rhombohedral NaAg2BiBr6 (sodium silver bismuth bromide) [R3, rhombohedral]; DD-r2SCANH; computed band gap 4.3 eV
monoclinic Na2Li2Ca4SbAsP2 [Pm, monoclinic]; LAK (remark: doubtful: it includes the strain energy of another functional's geometry); E_form -1.0 eV atom⁻¹
manganese aluminum boride MAB phase [Cmmm, orthorhombic]; HSE06; atomic volume 9 Å^3/atom [observed: volume 9.35 Å³/atom (diffraction)]
cubic rubidium hexabromostannate; HSE06; E_form -1.4 eV atom⁻¹
tetragonal Ba4PbO5 (barium lead oxide) [I4, tetragonal]; PBEsol (remark: doubtful); reciprocal of the direction-averaged inverse hole effective mass 1.204 m_e
cubic intermetallic Pt4Al3Sn5 [P-43m, cubic]; PET-OMAD-S (machine-learned potential); transverse elastic wave velocity in the polycrystal 1.604 km/s; θ_D^el 198.6 K
FrCs4HBr4 [I4/m], +3% uniaxial strain along [100], other dimensions held; r2SCAN+rVV10; computed min. direct gap 3.582 eV
tetragonal intermetallic ZnPtAl5 [P4/mmm, tetragonal]; r²SCAN; density 5.666 g cm⁻³; ⟨d_NN⟩ 2.621 Å; cell length a 4.115 Å; cell length c 6.843 Å; mean bond length between the Zn site and its 12 nearest neighbours 2.850 Å
rhombohedral intermetallic Au2CuZn4 [R-3m, rhombohedral]; PBEsol; wavenumber of the lowest-lying optical phonon at the Brillouin zone centre (negative if imaginary) 27.00 cm-1
cubic Ba3PCl3 [Pm-3m, cubic]; TASK; reciprocal of the direction-averaged inverse hole effective mass 0.472 m_e
tetragonal intermetallic Nb2Co [I4/mcm, tetragonal]; HSE06; wavenumber of the lowest-lying optical phonon at the Brillouin zone centre (negative if imaginary) 135.0 cm-1
tetragonal intermetallic MgZr2Cu [P4mm, tetragonal]; PET-MAD-S 1.6 (machine-learned potential); wavenumber of the lowest-lying optical phonon at the Brillouin zone centre (negative if imaginary) 115.9 cm-1